Formula & Symmetry & Functional & Volume [Å³ per atom] & experimental value \\
\hline
Ca5(PO4)3F & P63/m & r2SCAN+D4 & 12.3 & volume = 12.52 Å³/atom (diffraction) \\
L12 PdCu$_{3}$ & - & BLYP & 13.7 & volume = 12.56 Å³/atom (diffraction) \\
orthorhombic Ru$_{2}$Si$_{3}$ & - & HSE06 & 13.5 & volume = 13.45 Å³/atom (diffraction) \\
brucite (Mg(OH)$_{2}$) & - & r²SCAN & 8.0 & volume = 8.15 Å³/atom (diffraction) \\